{"formula": "CaZnO2", "sg": "P3m1", "xc": "SevenNet-l3i5 (machine-learned potential)", "formation enthalpy [eV/atom]": -2.06}
{"formula": "BN", "case": "atomically thin sheet, +2% biaxial strain in its plane", "xc": "DFT-HSE06", "E_vac − E_VBM [eV]": 6.71}
{"formula": "BaSrZr2O6", "sg": "Pmm2", "xc": "rigid-ion Morse (force field)", "remark": "doubtful", "atomic volume [Å^3/atom]": 14.6}
{"formula": "ScZn2Te3H", "sg": "P-6m2", "xc": "PET-MAD-S 1.6 (machine-learned potential)", "bulk modulus B [GPa]": 63}
{"formula": "WSeTe", "case": "atomically thin sheet", "xc": "DFT-PBE", "computed minimum direct band gap [eV]": 1.505}
{"formula": "Sn2GeSiO8", "sg": "Pm", "case": "+1.5% biaxial strain in the (001) plane, other dimensions held", "xc": "DFT-PBE", "harmonic average of the effective mass of holes over crystal directions [m_0]": 1.644, "energy difference ΔE with respect to the unstrained lattice [meV/atom]": 6.234, "mean biaxial stress (tension positive) [GPa]": 6.528}
{"formula": "TiWAl4", "sg": "Amm2", "xc": "DFT-r2SCAN", "N(E) within ~0.2 eV of EF [states/eV per atom]": 0.384}
{"formula": "moissanite-6H (SiC)", "case": "started as P63mc (form 2)", "xc": "DFT-PBEsol", "lowest zone-center optical phonon frequency (negative if imaginary) [1/cm]": 139.4, "mean clamped-ion dielectric constant": 7.182, "orientationally averaged refractive index in the long-wavelength limit": 2.680, "linear birefringence (e-ray index minus o-ray index)": 0.046, "observed": "electronic permittivity 6.7 (6H, 300 K), refractive index 2.6 (6H, visible range), size of the birefringence 0.043 (6-layer polytype, at 589 nm, Thibault's sodium-light value)"}
{"formula": "PbCuHfO4", "sg": "I4mm", "case": "on the lattice of BaCuHfO4", "xc": "AM05", "computed band gap Eg [eV]": 0.00}
{"formula": "Mo2NbCN2", "sg": "Pm", "case": "-3.6% biaxial strain in the (001) plane, other dimensions held", "xc": "DFT-PBEsol", "nearest-neighbor distance averaged over all atoms [Å]": 1.993, "distance from nitrogen to the closest atom in its first coordination shell [Å]": 1.951, "longest N–neighbour distance in the first coordination sphere [Å]": 2.100}
{"formula": "HfTiNbN3", "sg": "P-3m1", "case": "P-3m1 order with 33% unlike pairs", "xc": "WC", "remark": "doubtful: it includes the strain energy of another functional's geometry", "ΔE vs. P3m1 order [meV/atom]": 1.018}
{"formula": "SrCaTi2O6", "sg": "I-42m", "xc": "SevenNet-0 (machine-learned potential)", "lowest zone-center optical phonon frequency (negative if imaginary) [1/cm]": -110.1}
{"formula": "GeSn2N4", "sg": "I-42d", "xc": "PET-MAD-S 1.6 (machine-learned potential)", "formation enthalpy [eV/atom]": 0.10}
{"formula": "WMoSSe3", "sg": "Pmn21", "case": "+0.5% biaxial strain in the (010) plane", "xc": "PET-MAD-S 1.6+D3(BJ) (machine-learned potential)", "atomic volume [Å^3/atom]": 20.2}
{"formula": "MnNi3O4", "sg": "P2/m", "case": "+2% biaxial strain in the (001) plane", "xc": "DFT-PBEsol", "cell length a [Å]": 3.034, "unit cell dimension b [Å]": 5.989, "c-axis length [Å]": 4.091, "calculated density [g/cm^3]": 6.591, "nearest-neighbor distance averaged over all atoms [Å]": 2.046, "distance from oxygen to the closest atom in its first coordination shell [Å]": 2.046}
{"formula": "In6AlBN2P6", "sg": "Imm2", "case": "+2.25% uniaxial strain along [010]", "xc": "DFT-PBE", "energy difference ΔE with respect to the unstrained lattice [meV/atom]": 3.438, "applied uniaxial stress (σ > 0 for tension) [GPa]": 2.337}